Simulation summary

Compound  Space group  lab value  Theory  Volume [Å³/atom]
In2GaP2As  Imm2, No. 44  -  r²SCAN  25
NaCl-type CdS  -  CdS (F-43m): volume = 24.81 Å³/atom (diffraction)  r²SCAN  20
Lu  P6_3/mmc, No. 194  volume = 29.69 Å³/atom (diffraction)  GGA-PBE  29
indium gallium aluminum arsenide In5Ga3Al2As10  Pm, No. 6  -  PET-OMat-S (machine-learned potential)  27